Compound  Space group  Case  expt.  Theory  Remark  Cell volume per atom [Å^3/atom]
IrTi2  I4/mcm, No. 140  -  -  GAM  -  16.7
TaNb2Au6  R-3m  -  -  r2SCAN  -  17.2
Fe5W3  P4/mmm, No. 123  -  -  optB88-vdW  -  13.0
CdHgTe2  R3m  -  -  MACE-MPA-0 (machine-learned potential)  -  36.9
Pd5V  Cmmm, No. 65  -  -  SevenNet-l3i5 (machine-learned potential)  -  15.0
C3Pb3Si2  Fmm2, No. 42  -  -  PBEsol  -  19.2
MnSTe  F-43m, No. 216  -  -  r2SCAN  -  19.3
Ca4HIN2  R-3m, No. 166  -  -  r2SCAN  -  19.3
HfSe2SnTe2  P-3m1, No. 164  -  -  LDA  -  26.1
Pd3W  Fmmm, No. 69  -  -  EAM (force field)  -  15.7
Hg3Zn2Al  Cmmm  -  -  SOGGA  doubtful: it relaxed to a cell whose proportions differ from the given one's by over 8%  18.7
1T-titanium(IV) selenide  -  uniaxially strained by +2.4% along [1-100]  unstrained TiSe2 (P-3m1): volume = 21.60 Å³/atom (diffraction)  vdW-DF3-opt1  -  21.3